First-principles data

We ran SOGGA on Ca5Ir3O12 [P-62m] and found that its density of states within about 0.4 eV of the Fermi level is 0.535 states/eV per atom. When Au_Rh in IrRh2Pt [P4/mmm] (1 in every 16 substituted) is calculated with DFT-r2SCAN, the density of states within about 0.4 eV of the Fermi level is 1.179 states/eV per atom. We ran DFT-HSE06 on a slab model of the (0001) surface of CoPd (≈8-Å-thick layer, film plane {111} in the underlying cubic frame, outermost Pd exchanged for Pt) (remark: doubtful: the run may have ended in a false, metastable or unconverged electronic or spin state) and found that its work function is 5.4 eV. Experiment gives undoped Sr2CaMoO6 (P21/c) a band gap of 2.7 eV (powder, diffuse reflectance). We ran HSEsol on K_Sr in Sr2CaMoO6 [P2_1/c] (1 in every 8 substituted) (remark: doubtful) and found that its computed widest gap near the Fermi level is 2.089 eV. When Sb_Mo (8-fold site) in a sheet of MoSTe (1 in every 12 substituted) is calculated with DFT-HSE06, the net spin moment of the cell is 1 μB and the largest spin moment on one atom is 0.313 μB. We ran WC on MgCd2Hg2Se5 [I-4m2] (remark: without LO-TO splitting) and found that its highest zone-center phonon frequency is 298 cm⁻¹. When Cl_N (site 3 of 4) in Ta3W3C2N4 [P3m1] (1 in every 16 substituted) is calculated with HSE12s, the density of states within about 0.4 eV of the Fermi level is 0.199 states/eV per atom. We ran DFT-HSE06 on S_N (site 2 of 4) in MgAl6HfN8 [C2/m] (1 in every 16 substituted) and found that its computed widest gap near the Fermi level is 1.949 eV and its computed gap between filled and empty levels is 0.000 eV. We ran DFT-PBEsol on HfNbMn2 [P4/mmm] and found that its elastic constant C12 is 113.8 GPa, its elastic constant C13 is 116.2 GPa, its elastic constant C33 is 373.2 GPa, its elastic constant C44 is 58.47 GPa, its largest spin moment on one atom is 0.320 μB and its Poisson's ratio (Hill average) is 0.323. We ran MS-PBEl on Ca2Al7Ga [C222] (remark: doubtful: it includes the strain energy of another functional's geometry) and found that its formation energy is -0.2 eV per atom. We ran AM05 on a (110) film of Zr2AsN (about 8 Å thick ({100} on the underlying cubic axes), with P for the outermost As) (remark: doubtful) and found that its density of states within about 0.2 eV of the Fermi level is 0.464 states/eV per atom. When V2Mo2S4TeSe3 [Pm] is calculated with r²SCAN+D3(BJ) (remark: doubtful: it includes the strain energy of another functional's geometry), the energy of mixing from VMoS2Te2 and VMoS2Se2 in the R3m structure is 3.434 meV/atom. When Va_In^0 (site 3 of 5) in In5Ga2P3As4 [Cm] (periodic cell with 42 atoms) is calculated with DFT-r2SCAN (remark: doubtful: the moment doesn't fit the electron count, so bands are partly filled on this k-mesh), the net spin moment of the cell is 0.556 μB and the largest spin moment on one atom is 0.182 μB. When Cs2AgAuCl6 [I4/mmm] is calculated with OFR2, the mean electron effective mass is 0.68 electron masses. When Va_Nb^0 (site 3 of 3) in Nb2TiC3 [C2/m] (periodic cell with 36 atoms) is calculated with r²SCAN+SOC, the density of states within about 0.4 eV of the Fermi level is 0.269 states/eV per atom. We ran rigid-ion Morse (force field) on Co2Ge3O8 [C2/m] and found that its shear modulus (Hill average) is 55.89 GPa, its Young's modulus (Hill average) is 149.7 GPa, its Poisson's ratio (Hill average) is 0.339, its longitudinal speed of sound in a polycrystal is 6.400 km/s, its transverse speed of sound in a polycrystal is 3.158 km/s and its elastic Debye temperature is 481.0 K. When NaScP2O7 [C2] is calculated with DFT (LDA) (remark: doubtful: it includes the strain energy of another functional's geometry), the formation energy is -2.9 eV per atom. When the (001) surface of SrCoGe2O6 [C2/c] (7.9 Å film) is calculated with DFT-PBEsol, the ionization potential is 4.4 eV. When a freestanding sheet of InGa3Se4 [Cm] (1L) is calculated with HSE06+D3, the computed smallest direct gap is 2.747 eV. We ran rVV10 on the (100) surface of PtTe5 [P2/m] (film thickness 15.3 Å) and found that its work function is 4.9 eV. When Va_S^0 in NaZnSO4F [C2/c] (periodic cell with 32 atoms) is calculated with DFT-r2SCAN, the net spin moment of the cell is 6 μB and the largest spin moment on one atom is 1.483 μB. We ran GAM on the (11-20) surface of BeZn4S5 [R3m] (film thickness 7.4 Å) and found that its ionization potential is 6.3 eV. When Cu4PtAg4 [I4/mmm] is calculated with EAM (force field), the shear modulus (Hill average) is 38.62 GPa, the Young's modulus (Hill average) is 105.0 GPa, the elastic constant C11 is 186.4 GPa, the elastic constant C12 is 74.23 GPa, the elastic constant C13 is 113.3 GPa and the elastic constant C33 is 148.8 GPa. We ran DFT-PBEsol on the (101) surface of PdAuAl4 [P4/mmm] (film thickness 3.4 Å) and found that its surface energy is 1.1 J/m². When the (100) surface of Mg2Ga2Al3 [C2/m] (film thickness 4.7 Å) is calculated with r²SCAN+D3(BJ), the density of states within about 0.2 eV of the Fermi level is 0.377 states/eV per atom. We ran DFT-r2SCAN on the (010) surface of YRh2Bi2 [Pmmn] (film thickness 7.1 Å) and found that its work function is 3.9 eV. We ran DFT-PBEsol on the (11-20) surface of Ga2PSb [P3m1] (8.1 Å film) and found that its electron affinity is 3.9 eV. We ran DFT-PBEsol on Mn_Fe (4-fold site) in Fe3B2 [P4/mbm] (1 in every 24 substituted) and found that its substitution energy is 0.1 eV. When the (010) surface of FeAs4 [C2/m] (11.2 Å film) is calculated with MACE-MPA-0 (machine-learned potential), the surface energy is 1.0 J/m². When Al_Ga (4-fold site) in Sc3RuCoGa4 [P3] (1 in every 12 substituted) is calculated with r²SCAN+rVV10, the density of states within about 0.4 eV of the Fermi level is 0.513 states/eV per atom. We ran LAK on Sn_Pb^0 in Pb2SnS2Te [P-3m1] (vs. pure elements, 24 atoms/cell) and found that its formation energy is 0.0 eV. We ran r²SCAN+D3(BJ) on Zr4AsN2S [P-6m2] and found that its volume is 15 Å³ per atom.